Simulation summary

Q: What does DFT (LDA) give for a (110) surface slab of SnPbS2 (roughly 12 Å in thickness, a {100} face of the cubic parent, outermost lead substituted with magnesium)?
A: The computed band gap is 0.92 eV.

Q: What does DFT-PBE give for MnZnPd2 (space group Pmmm)?
A: The computed band gap is 0.00 eV.

Measurements on Ge (Fd-3m) find a volume of 22.64 Å³/atom (298 K, diffraction).
Task: estimate the PET-OMAD-S (machine-learned potential) result for diamond-cubic germanium (space group Fd-3m).
Answer: volume 22.8 Å³ per atom

Measurements on MgSiO3 (perovskite, Pnma) find a bulk modulus of 260 GPa (isothermal, pressure derivative assumed 4.0, static compression).
Task: estimate the MACE-MPA-0 (machine-learned potential) result for LiNbO3-type magnesium metasilicate.
Answer: bulk modulus 216 GPa

Task: estimate the DFT (r2SCAN) result for Sb_S in Cs2Na2TeS (space group P4mm) (1 of 4 replaced).
Answer: net spin moment of the cell 1 μB and largest spin moment on one atom 0.289 μB

Task: estimate the DFT-PBE result for V_S (q = 0) (next to 4 Zn) in MgZn2S2Se (space group P3m1) (24 atoms per supercell, pure elements as reference) (remark: doubtful: it includes the strain energy of another functional's geometry).
Answer: defect formation energy 3.36 eV

Task: estimate the DFT-PBEsol result for BaCaSn2O6 (space group Fm-3m) (remark: doubtful: the cell and its end members may not have kept one structure).
Answer: energy of mixing from BaSnO3 and CaSnO3 in the Pm-3m structure 8.016 meV/atom

Q: What does TPSS give for P substituting for Te (site 3 of 3) in a sheet of Sb4Se3Te3 (1 in 6) (remark: doubtful)?
A: The work function is 5.20 eV.

Task: estimate the DFT-PBE result for V_Ru (q = 0) in ThCr2Si2-type BaRu2As2 (25 atoms per supercell, pure elements as reference).
Answer: defect formation energy 1.04 eV

Q: What does DFT-PBE give for the Nb3N5 (001) surface (space group Cmcm) (10.3 Å slab)?
A: The computed band gap is 0.93 eV.

Q: What does hybrid DFT (HSE06) give for NaAgLi2Se2 (space group P-4m2)?
A: The computed band gap is 2.21 eV.

Task: estimate the DFT (r2SCAN) result for fergusonite yttrium niobate.
Answer: bulk modulus 151 GPa

Task: estimate the B3LYP result for scandium aluminate (space group R3c).
Answer: computed band gap 6.81 eV

Task: estimate the DFT-PBEsol result for the (110) surface of AlFe (space group Pm-3m) (8.0 Å film).
Answer: surface energy 2.20 J/m²

Task: estimate the MACE-MPA-0 (machine-learned potential) result for a sheet of As2Se2S.
Answer: energy of mixing from As2Se3 and As2S3 as such sheets 1.815 meV/atom

Q: What does MS2 give for Pt_Na in thenardite (sodium sulfate) (space group Fddd) (1 of 8 replaced)?
A: The net spin moment of the cell is 1 μB and the largest spin moment on one atom is 0.764 μB.

Task: estimate the PBE+D3(BJ) result for V_Li (q = 0) (3-fold site) in LiScS2 (space group P3m1) (36 atoms/cell) (remark: doubtful: the moment doesn't fit the electron count, so bands are partly filled on this k-mesh).
Answer: computed widest gap near the Fermi level 0.525 eV and computed gap between filled and empty levels 0.000 eV

Q: What does DFT-PBEsol give for Sn_Sb in β-tin-type indium antimonide (space group I-4m2) (-0.8% equibiaxial strain parallel to (001), Sn doping level 6.25%)?
A: The lattice constant a is 5.763 Å, the lattice constant c is 3.199 Å, the mean distance from the doped site to its 6 nearest neighbours is 3.049 Å and the change in volume per atom is 0.669 %.

Task: estimate the DFT-PBEsol result for a (110) surface slab of Co2Pd (roughly 7 Å in thickness, a {100} face of the cubic parent, outermost palladium substituted with iridium).
Answer: density of states within about 0.2 eV of the Fermi level 1.281 states/eV per atom, spin polarisation near the Fermi level -53.90 % and largest spin moment on one atom 1.851 μB

Task: estimate the DFT (LDA) result for Cl substituting for O (site 3 of 3) in SbPO5 (space group C2/c) (1 in 20).
Answer: computed widest gap near the Fermi level 2.312 eV and computed gap between filled and empty levels 0.000 eV

In the lab, HfO2 (phase not stated) shows an electron affinity of 2.5 eV.
Q: What does HSE06@PBE give for the hafnium oxide (001) surface (space group Pbca) (5.0 Å slab)?
A: The electron affinity is 3.49 eV.

Q: What does DFT (LDA) give for the YLuN2 (110) surface (space group P4/mmm) (7.1 Å slab)?
A: The electron affinity is 3.31 eV.

Experimentally, GaAs0.5Sb0.5 (alloy, F-43m) has a band gap of 0.81 eV.
Task: estimate the hybrid DFT (HSE06) result for ordered GaAs0.5Sb0.5 (space group P3m1).
Answer: computed band gap 0.00 eV

Q: What does DFT-PBEsol give for the Heusler VMn2Al (110) surface (space group Fm-3m) (8.1 Å slab) (remark: doubtful)?
A: The computed band gap is 0.00 eV.

Task: estimate the BLYP result for Ti2TaGe3 (space group P2/c).
Answer: volume 18.2 Å³ per atom

Q: What does DFT-PBEsol give for the ordered W0.5Mo0.5 (010) surface (space group Cmmm) (4.4 Å slab)?
A: The density of states within about 0.2 eV of the Fermi level is 1.049 states/eV per atom.

Task: estimate the DFT (r2SCAN) result for the ordered WGe0.5Si0.5 (11-20) surface (space group P-6m2) (6.3 Å slab).
Answer: work function 4.36 eV

Experiment gives ZnS (sphalerite, F-43m) a formation enthalpy of -206 kJ/mol (298 K).
Task: estimate the DFT (LDA) result for wurtzite ZnS (space group P63mc) (remark: doubtful: it includes the strain energy of another functional's geometry).
Answer: energy of formation -0.88 eV per atom

Task: estimate the DFT (r2SCAN) result for MgCdTiSnO6 (space group R3) (remark: doubtful: it includes the strain energy of another functional's geometry).
Answer: energy of mixing from Cd2TiSnO6 and Mg2TiSnO6 in the R3 structure 10.34 meV/atom

Q: What does MACE-MPA-0 (machine-learned potential) give for AlInGa2Cu2O8 (space group Pm)?
A: The bulk modulus is 160 GPa.

Task: estimate the PET-OMat-S (machine-learned potential) result for the (110) surface of zinc-blende GaN (space group F-43m) (6.4 Å film).
Answer: surface energy 1.72 J/m²

Q: What does rev-vdW-DF2 give for As substituting for S (next to 3 Mo) in TaMoS2Te2 (space group P3m1) (1 in 8) (remark: doubtful: the cells may differ in a second way, such as a distortion that only some of them made, so their differences needn't come from the stated change)?
A: The density of states within about 0.4 eV of the Fermi level is 0.463 states/eV per atom.